Formula  Symmetry  System  experiment  Functional  Remark  Result
HfAgZn  -  (11-20) surface slab, about 9 Å thick  -  BEEF-vdW  -  vacuum work function 4.7 eV
HfPtZn  Cmcm  -  -  SG4  -  density of states within about 0.2 eV of the Fermi energy 0.402 states/eV per atom
YNiZn4  P-6m2  -  -  PBEsol  -  density of states within about 0.4 eV of the Fermi energy 0.538 states/eV per atom; GH 53.67 GPa; modulus of elasticity (Hill average) 138.0 GPa; C11 169.2 GPa; C12 73.76 GPa; C13 68.78 GPa
RhCo2Pt  I-4m2  -  -  HSE06  doubtful: it includes the strain energy of another functional's geometry  E_f -0.3 eV atom⁻¹
Mo4BSi  P4/mcc  -  -  PET-OMat-S (machine-learned potential)  -  mean atomic volume 13 Å³/atom
Hf2ZrPd4Si4  C2/m  Hf_Pd×, 33-atom cell, from the pure elements  -  r2SCAN  -  E_f 2.2 eV
LiAuH2(10-10) surface  R-3m  9.1 Å film  -  mBEEF  -  electron affinity (EA) 4.0 eV
Ti7WC6N2  Pm  Pb_Ti (site 1 of 7), 1 in 14  -  r2SCAN  -  density of states within about 0.4 eV of the Fermi energy 0.297 states/eV per atom
InGaAsSb  Pmm2  In_As× (site 3 of 3), 24-atom cell  -  LDA  -  largest atomic spin magnetic moment 0.000 Bohr magnetons
MgZrPtPd  F-43m  -  -  PET-OMAD-S (machine-learned potential)  -  wavenumber of the lowest-lying optical phonon at the Brillouin zone centre (negative if imaginary) 80.65 1/cm
Cd3Zn5S5Se3  P1  -  -  HSE06  -  calculated widest DOS gap near the Fermi level EF 2.218 eV; calculated gap between the highest occupied and lowest unoccupied levels 2.218 eV
LaZrSi  P4/nmm  -  -  PBEsol  -  density of states within about 0.4 eV of the Fermi energy 1.167 states/eV per atom
BaMg2LaCo  P4/mmm  V_La×, 30-atom cell  -  WC  -  density of states within about 0.4 eV of the Fermi energy 0.813 states/eV per atom
Mn2Fe(100) surface  C2/m  13.0 Å film  -  MEAM (force field)  -  surface energy per unit area 1.7 J m⁻²
La3Ru2Cu4(010) surface  C2/m  4.2 Å film  -  PBEsol  -  density of states within about 0.2 eV of the Fermi energy 0.694 states/eV per atom
LiLa2FeO6  R-3  Hf_La, 1 in 8  -  M05-2X  not the ground state; doubtful  calculated widest DOS gap near the Fermi level EF 4.310 eV
ZrSc3Ir6In4  Pm  -  -  HSE06  -  density of states within about 0.4 eV of the Fermi energy 0.480 states/eV per atom
Ni3PtSi4Ge4  I4/mmm  -  -  PBEsol  -  mean atomic volume 15 Å³/atom
BiTaO4 (bismuth tantalate)  P-1  Ni_Ta (site 1 of 2), 1 in 4  undoped BiTaO4 (P-1): band gap 3.06 eV (powder, UV-vis diffuse reflectance)  PBEsol  -  calculated widest DOS gap near the Fermi level EF 1.835 eV; calculated gap between the highest occupied and lowest unoccupied levels 0.000 eV
Mg4Y5Zn  P4/mmm  -  -  r2SCAN  -  lattice parameter a 3.730 Å; lattice parameter c 19.17 Å; density ρ 3.780 g/cm³; mean nearest-neighbour distance 3.239 Å; shortest interatomic distance d_min 3.130 Å
C15 TaV2  Fd-3m  In_Ta, 1 in 8  -  LDA  -  density of states within about 0.4 eV of the Fermi energy 1.076 states/eV per atom
SnSeTe(100) surface  C2/m  17.5 Å film  -  optB86b-vdW  doubtful: it includes the strain energy of another functional's geometry  surface energy per unit area 0.2 J m⁻²
BiSb5Se9  P31m  -  -  PET-MAD-S 1.6+D3(BJ) (machine-learned potential)  -  mean atomic volume 28 Å³/atom
NbNi7  P-6m2  neutral Nb-on-Ni antisite (site 3 of 3), 24-atom cell  -  AM05  doubtful: the average over energy may be far from the value at the Fermi level itself, and can even change the other way  density of states within about 0.4 eV of the Fermi energy 1.086 states/eV per atom